DFT results

Compound  Symmetry  Theory  Result  experimental value
WBiYO$_6$  P$\bar{3}$1c, trigonal  r²SCAN  shortest W–O distance 1.93 Å; shortest Y–O distance 2.24 Å; shortest Bi–O distance 2.39 Å  -
GaInMg  Amm2, orthorhombic  r²SCAN  elastic stiffness constant C$_{44}$ 6.9 GPa; elastic stiffness constant C$_{55}$ 13.1 GPa; elastic stiffness constant C$_{66}$ 11.3 GPa  -
Zr3NiIr2Zn2Ga  Amm2  r²SCAN  average interband ε₂ between 800 and 2500 nm 43  -
spinel ZnIn2O4  Fd-3m  r²SCAN  B/G 2.43; longitudinal elastic wave velocity (v$_l$) 6.02 km s⁻¹; transverse speed of sound 3.10 km s⁻¹; Debye velocity 3.47 km s⁻¹; θ$_{Debye}$ 443 K; amorphous limit of the lattice thermal conductivity 1.2 W/(m K)  -
La2PdAl3  R-3m  r²SCAN  mean atoms-in-molecules (AIM) charge on La 1.14 e; mean atoms-in-molecules (AIM) charge on Pd -1.64 e; mean atoms-in-molecules (AIM) charge on Al -0.21 e  -
Al$_8$Ni$_4$Hf  I4/mmm, tetragonal  r²SCAN  volume-normalised absorption cross-section of a small spherical particle in water over 400–700 nm 16 μm²/μm³; volume-normalised absorption cross-section of a small spherical particle in water over 700–1350 nm 5.3 μm²/μm³  -
MgHf2Al3  P63/mmc  r²SCAN  Re ε$_r$ at 633 nm wavelength 3.9; imaginary dielectric function ε$_2$(633 nm) 28  -
PdPt2Ag  R-3m  r²SCAN  volume-normalised absorption cross-section of a small spherical particle in water over 400–700 nm 16 μm²/μm³; volume-normalised absorption cross-section of a small spherical particle in water over 700–1350 nm 3.0 μm²/μm³  -
MgCr3(SO4)6  R3  r2SCAN+U  Curie point T$_c$ 81 K; T$_{MFA}$ 151 K; Weiss constant θ 120 K; bandwidth of the spin-wave dispersion 78 meV; spin-wave stiffness coefficient 82 meV Å²; magnetic exchange stiffness (A$_{ex}$) 0.62 pJ/m  -
AgF  I4/mmm  r²SCAN  shortest Ag–F distance 2.38 Å  -
Sr3Zn3Bi  P63/m  r²SCAN  unscreened intraband plasma energy 3.02 eV; lowest principal unscreened plasma frequency 0.67 eV; lowest plasmon energy 10.74 eV; quasi-static Q$_{LSPR}$ (−ε$_1$/ε$_2$) at 633 nm 0.15; α$_s$ (opaque sample) 45 %; daylight transmittance of a 10 nm film 32 %  -
Sc$_4$Mn$_3$LaO$_{12}$  Im$\bar{3}$, cubic  r2SCAN+U shifted to the HSE06 gap  long-wavelength refractive index 2.14; electronic part of the relative permittivity (ε$_{el}$) 4.57; n(589 nm) 2.20; Abbe coefficient 25; optical absorption edge at 1 μm⁻¹ (direct transitions only) 4.26 eV; calculated excess of the optical onset over the energy gap 0.12 eV  -
Pd$_9$Ca$_2$Sr  R$\bar{3}$m, rhombohedral  r²SCAN  Re ε$_r$ at 633 nm wavelength -7.1; imaginary dielectric function ε$_2$(633 nm) 21  -
MnEuCsO$_3$  Cmcm, orthorhombic  r2SCAN+U  average QTAIM atomic volume of Cs 36.0 Å³; average QTAIM atomic volume of Eu 16.3 Å³; average QTAIM atomic volume of Mn 11.6 Å³; average QTAIM atomic volume of O 17.8 Å³  -
ZrK$_2$As$_2$S$_6$  P$\bar{3}$, trigonal  r2SCAN+rVV10  electric field gradient V$_{zz}$ at K -0.55 ×10²¹ V/m²; K-site field-gradient asymmetry parameter 0.00; magnitude of the K quadrupole coupling constant 0.807 MHz; highest nuclear quadrupole resonance frequency of potassium 0.403 MHz; electric field gradient V$_{zz}$ at Zr -0.72 ×10²¹ V/m²; Zr-site field-gradient asymmetry parameter 0.00  -
Ba2EuCl7  P21/c  r2SCAN+rVV10  atomic volume 28 Å³/atom  volume 28.01 Å³/atom (293 K, diffraction)
SnPd$_2$Ba$_2$  Fdd2, orthorhombic  r²SCAN  unscreened plasma frequency 0.66 eV; Fermi-surface rms average of v$_F$ 2.89 ×10⁵ m/s; product of electrical resistivity ρ and carrier mean free path λ 369 ×10⁻¹⁶ Ω m²; min. plasma freq. 0.53 eV; largest principal plasma frequency 0.84 eV; ρ$_{0λ}$ along the best axis 263 ×10⁻¹⁶ Ω m²  -
AlZn$_2$AgSe$_4$  I$\bar{4}$2m, tetragonal  GW (G₀W₀@r2SCAN)  calculated minimum vertical gap between the valence and conduction bands 2.50 eV; spectral weight of the quasiparticle peak at the VBM 0.77; quasiparticle renormalization factor Z at the CBM 0.80; bandgap calculated with spin–orbit coupling (SOC) 2.44 eV; calculated lowest direct energy gap with spin–orbit effects 2.44 eV  -
Cu$_2$LaCaSi$_2$  P$\bar{3}$m1, trigonal  r²SCAN  average QTAIM atomic volume of Ca 14.0 Å³; average QTAIM atomic volume of La 22.2 Å³; average QTAIM atomic volume of Cu 18.9 Å³; average QTAIM atomic volume of Si 25.2 Å³  -
SnCrAgSe$_2$S$_2$  Imm2, orthorhombic  r²SCAN  antiferromagnetic transition temperature 92 K; T$_{MFA}$ 141 K; Weiss constant θ 30 K; bandwidth of the spin-wave dispersion 39 meV; spin-wave velocity v$_{sw}$ (maximum) 7.7 km s⁻¹; min. magnon speed 5.6 km s⁻¹  -
InAg$_2$TlCl$_6$  R3, rhombohedral  r2SCAN+rVV10  electric field gradient V$_{zz}$ at Tl 3.93 ×10²¹ V/m²; Tl-site field-gradient asymmetry parameter 0.00; electric field gradient V$_{zz}$ at In -0.35 ×10²¹ V/m²; In-site field-gradient asymmetry parameter 0.00; magnitude of the In quadrupole coupling constant 6.51 MHz; highest nuclear quadrupole resonance frequency of indium 1.09 MHz  -
SnTiRbCl$_6$  C2, monoclinic  r2SCAN+U+rVV10  formation energy from the elements -1.7 eV per atom  -
ScZnSn  P63/mmc  r²SCAN  Sc 3d PDOS per atom integrated over occupied states 2.1; E$_F$-referenced center of mass of the occupied Sc 3d partial DOS -1.93 eV; Zn 3d PDOS per atom integrated over occupied states 9.9; E$_F$-referenced center of mass of the occupied Zn 3d partial DOS -8.10 eV; Sn 5s PDOS per atom integrated over occupied states 1.5; E$_F$-referenced center of mass of the occupied Sn 5s partial DOS -8.45 eV  -
CrSrBa$_2$N$_4$  Pmmn, orthorhombic  r²SCAN  magnitude of the Sr quadrupole coupling constant 77.6 MHz; highest nuclear quadrupole resonance frequency of strontium 12.9 MHz; electric field gradient V$_{zz}$ at Cr -3.18 ×10²¹ V/m²; Cr-site field-gradient asymmetry parameter 0.37; magnitude of the Cr quadrupole coupling constant 11.5 MHz; highest nuclear quadrupole resonance frequency of chromium 5.89 MHz  -